First-principles data

Calculations on a P substitutional on B in La3Pt9ZnB2 [P-3m1, no. 164] (1 in every 4 substituted) with HSE yield a DOS within ~0.4 eV of E_F of 0.214 states/eV per atom.
Calculations on a Mg substitutional on Zr in monoclinic zirconium(IV) oxide (1 in every 8 substituted) with GGA-PBEsol yield a computed width of the largest electronic gap close to E_F of 3.429 eV and a computed HOMO-LUMO gap of 0.130 eV. When undoped ZrO2 (P21/c) is measured, the band gap is 5.5 eV.
Calculations on MgZn3STe3 [Pm, no. 6] with GGA-PBEsol yield a harmonic average of the effective mass of holes over crystal directions of 0.234 m0, a Hill-averaged shear modulus G_H of 20.97 GPa, a Hill Young's modulus E_H of 55.13 GPa, a polycrystalline Poisson's ratio ν (Hill average) of 0.315, a longitudinal wave speed c_L in a polycrystal of 3.964 km/s and a S-wave velocity of the polycrystalline material of 2.061 km/s.
With GGA-PBEsol, we obtain for the Y2Au2Pb (100) surface [P42/mnm, no. 136] (4.0 Å thin film) a workfunction of 3.9 eV.
Calculations on a Zn substitutional on Cu in UAuCu4 [F-43m, no. 216] (6.25% Zn-doped) with DFT-LDA (remark: not the ground state) yield a DOS within ~0.4 eV of E_F of 1.443 states/eV per atom, a spin polarization around the Fermi energy of 72.79 %, a net μ_spin per cell of 5.235 μ_B and a highest spin magnetic moment among all atomic sites of 1.371 μ_B.
Calculations on the NaSrAs (110) surface [F-43m, no. 216] (10.1 Å thin film) with r²SCAN yield a computed lowest direct bandgap of 1.439 eV.
With r²SCAN+D4, we obtain for an As substitutional on Al (next to 1 N) in Al8C3N4 [R-3m, no. 166] (1 in every 24 substituted) a DOS within ~0.4 eV of E_F of 0.123 states/eV per atom.
With HSE, we obtain for the elemental selenium (010) surface [Cmcm, no. 63] (7.8 Å thin film) (remark: doubtful: it includes the strain energy of another functional's geometry) a surface energy γ of 0.2 J/m². Measurements on Se (P3121) find a mean surface energy of 0.291 J/m² (sessile drop).
With AM05, we obtain for S substituting for Cl in Cs2NaFeCl6 [I4/mmm] (1 in 18) (remark: doubtful: it includes the strain energy of another functional's geometry) a substitution energy E_sub of 2.1 eV.
Calculations on the (001) surface of SnS [P212121] (19.4 Å film) with GGA-PBEsol yield a surface energy γ of 0.2 J/m².
With DFT-LDA, we obtain for Mg2ZnNiO4 [Cmmm, no. 65] (remark: not the ground state) a highest spin magnetic moment among all atomic sites of 1.482 μ_B.
With HSE, we obtain for a neutral missing Ge atom (site 1 of 3) in orthorhombic strontium digermanide (24-atom host supercell) an avg. 1NN radial relaxation around the defect (+ outward, − inward) of 0.031 Å and a largest host-atom relaxation distance of 0.296 Å.
Calculations on In5Ga3 [Fmmm, no. 69] with r²SCAN+D3(BJ) yield a DOS within ~0.4 eV of E_F of 0.406 states/eV per atom.
Calculations on Al4P3N [Pm-3m, no. 221] with GGA-PBEsol yield a bulk modulus of 124 GPa.
Calculations on SrCuGe3 [Fmm2, no. 42] with BEEF-vdW yield an atomic volume of 21 A^3/atom.
Calculations on the YRh2Zn4 (100) surface [P42/mnm, no. 136] (7.4 Å thin film) with r²SCAN (remark: doubtful) yield a DOS within ~0.2 eV of E_F of 0.381 states/eV per atom.
With HSE, we obtain for a B substitutional on Si (site 4 of 5) in Ge2Si5C [Cm, no. 8] (1 in every 30 substituted) a DOS within ~0.4 eV of E_F of 0.082 states/eV per atom.
Calculations on a Sb substitutional on Te (site 2 of 2) in Ba4SeTe3 [Pmmm, no. 47] (1 in every 12 substituted) with GGA-PBEsol yield a net μ_spin per cell of 1 μ_B and a highest spin magnetic moment among all atomic sites of 0.466 μ_B.
Calculations on YAg6Al4 [P-6m2] with DFT-LDA yield a DOS within ~0.4 eV of E_F of 0.343 states/eV per atom.
With HSE12, we obtain for a (100)-oriented slab of platinum monoboride (ca. 8 Å thick) a computed band-gap energy of 0.0 eV.
Calculations on a neutral Ta-on-W antisite (site 1 of 3) in TaW3SSe7 [P3m1, no. 156] (supercell size: 36 atoms, reference: pure elements) with PET-OMat-S (machine-learned potential) (remark: doubtful: it includes the strain energy of another functional's geometry) yield a formation enthalpy of -0.7 eV.
Calculations on Sr2Au2Sb [Immm] with PET-OMat-S (machine-learned potential) yield an atomic volume of 28 A^3/atom.
With rev-vdW-DF2, we obtain for a neutral Pd-on-Ag antisite in ScPd2AgGa2 [P-3m1, no. 164] (36-atom host supercell) a DOS within ~0.4 eV of E_F of 0.457 states/eV per atom.
With r²SCAN, we obtain for the Hf6PtSe2 (10-10) surface [P-62m, no. 189] (6.4 Å thin film) a workfunction of 3.8 eV.